Calculated properties

Calculations on zinc metasilicate (R3c) with PBEsol+U yield a hole mass (harmonic mean over directions) of 2.030 m_e.
With HSE06 hybrid DFT, we obtain for HfPtNiZn (F-43m) (+2% (111) biaxial strain) a lowest optical phonon at the zone centre (negative if imaginary) of 81.81 cm⁻¹.
Calculations on Ag2CuAuSb2 (P-4m2) with HSE12 yield a volume of 20.2 Å³ per atom.
Calculations on IrPt2 (P-3m1) with BEEF-vdW yield a lowest optical phonon at the zone centre (negative if imaginary) of 75.89 cm⁻¹.
Calculations on Ba2AgCuBi2 (P-6m2) with HSE06 hybrid DFT yield an elastic constant C33 of 50.66 GPa, an elastic constant C44 of 23.33 GPa, a Poisson's ratio (Hill average) of 0.223, a longitudinal speed of sound in a polycrystal of 3.133 km/s, a transverse speed of sound in a polycrystal of 1.871 km/s and an elastic Debye temperature of 193.2 K.
With HSE06 hybrid DFT, we obtain for Sc3As2S (Immm) (-3% (100) biaxial strain) a volume of 18.6 Å³ per atom.
With SCAN, we obtain for inverse Heusler Fe2CoSi a density of states within about 0.2 eV of the Fermi level of 0.322 states/eV per atom, a mean Fermi velocity of 4.837 10⁵ m/s, a spin polarisation near the Fermi level of 70.77 % and a largest spin moment on one atom of 2.778 μB.
Calculations on SbSe5 (P2/m) with DFT (PBEsol) yield a volume of 23.9 Å³ per atom.
With HSE06 hybrid DFT, we obtain for A15 V3Sb (remark: without LO-TO splitting) a highest zone-center phonon frequency of 287 cm⁻¹.
With HSE06 hybrid DFT, we obtain for MnPt2 (Immm) (remark: not the ground state) a calculated band gap of 0.00 eV.
With optB88-vdW, we obtain for HfZr2S6 (R-3) a volume of 22.7 Å³ per atom.
Calculations on HfSn3SSe7 (P3m1) (-2.4% biaxial strain in the (0001) plane) with rVV10 yield a volume of 25.6 Å³ per atom.
Calculations on ZrWSn2Se4S4 (P-1) with DFT (PBEsol) yield a formation energy of -0.62 eV per atom.
Calculations on LaCu2Ag3 (P6/mmm) (in the unit cell of LaPt2Ag3) with DFT (PBEsol) yield a density of states within about 0.2 eV of the Fermi level of 0.534 states/eV per atom, a Drude plasma energy (mean over directions) of 4.684 eV, a Drude plasma energy (in the basal plane) of 3.485 eV, a Drude plasma energy (along c) of 6.444 eV, a resistivity times mean free path, ρλ (mean over directions) of 14.56 10⁻¹⁶ Ω m² and a resistivity times mean free path, ρλ (in the basal plane) of 23.56 10⁻¹⁶ Ω m².
With DFT (PBEsol), we obtain for CsGaBr3 (P-1) a density of 3.807 g/cm³, a mean distance to the nearest neighbour of 2.644 Å, a lattice constant b of 7.430 Å, a lattice constant c of 8.641 Å and a mean distance from Br to its nearest neighbour of 2.396 Å.
With DFT (PBEsol), we obtain for CsIrS2 (R-3m) (remark: without LO-TO splitting) a highest zone-center phonon frequency of 337 cm⁻¹.
Calculations on CaTl2I4 (C2/m) (under 2 GPa) with OFR2 yield a calculated band gap of 2.73 eV.
With PET-OMat-S (machine-learned potential), we obtain for MgCaSe2 (R3m) an elastic constant C44 of 2.52 GPa and a Poisson's ratio (Hill average) of 0.423.
Calculations on KAg2AsCl6 (R-3) with DFT (PBEsol) yield a lowest optical phonon at the zone centre (negative if imaginary) of 28.14 cm⁻¹, a mean electronic relative permittivity of 3.589, a long-wavelength refractive index (mean over directions) of 1.894 and a birefringence (extraordinary less ordinary index) of -0.361.
With PET-OMAD-S (machine-learned potential), we obtain for ordered Ta1.5Nb0.5VN3 (P-6) (remark: without LO-TO splitting) a highest zone-center phonon frequency of 696 cm⁻¹.
Calculations on indium sulfide bromide (C2/m) with RPA@r2SCAN yield a formation energy of -0.91 eV per atom.
Calculations on NaGeP (P3m1) with r2SCAN meta-GGA yield a hole mass (harmonic mean over directions) of 0.466 m_e.
Calculations on TiTaCu2 (Fm-3m) with DFT-LDA yield a bulk modulus of 189 GPa.
Calculations on MgZr3Ir2NiAl2 (Amm2) with PET-OMat-S (machine-learned potential) yield a lowest optical phonon at the zone centre (negative if imaginary) of 108.7 cm⁻¹.
Calculations on BaAu2GeTe4 (I222) with HSE06 hybrid DFT yield a formation energy of -0.62 eV per atom.
With DFT-LDA, we obtain for Au2In2TeSe3 (P1) (remark: doubtful: it includes the strain energy of another functional's geometry) an energy of mixing from AuInTe2 and AuInSe2 in the P1 structure of 2.705 meV/atom.
Calculations on hexagonal close-packed aluminum (uniaxial strain ∥ [0001]: +1.6%, transverse dimensions constant) with SevenNet-0 (machine-learned potential) yield an energy relative to the unstrained cell of 1.142 meV/atom and a uniaxial stress, positive in tension of 1.345 GPa.
Calculations on Heusler FeCo2Ga ((001)-plane biaxial strain: +2.4%, cell clamped out of plane) with DFT (PBEsol) (remark: without LO-TO splitting) yield a highest zone-center phonon frequency of 241 cm⁻¹.
Calculations on ordered Mo0.5W1.5IrNi (Fmm2) with MACE-MPA-0 (machine-learned potential) yield a volume of 14.2 Å³ per atom.
With MACE-MPA-0 (machine-learned potential), we obtain for Li2LaAlO4 (I-42m) a bulk modulus of 112 GPa.
Calculations on Zr2Se (P4/nmm) with vdW-DF3-opt1 yield a volume of 20.9 Å³ per atom. Experimentally, Zr2Se (Pnnm) has a volume of 19.98 Å³/atom (diffraction).
With HSE06 hybrid DFT, we obtain for aluminum antimonate (P21) a mean distance from the Sb site to its 4 nearest neighbours of 1.846 Å.